Calculated properties

[DFT (r2SCAN)] hexagonal LaBr3 [P63/m], no spin: calculated energy band gap = 3.55 eV; vs experiment: LaBr3 (P63/m): band gap 5.9 eV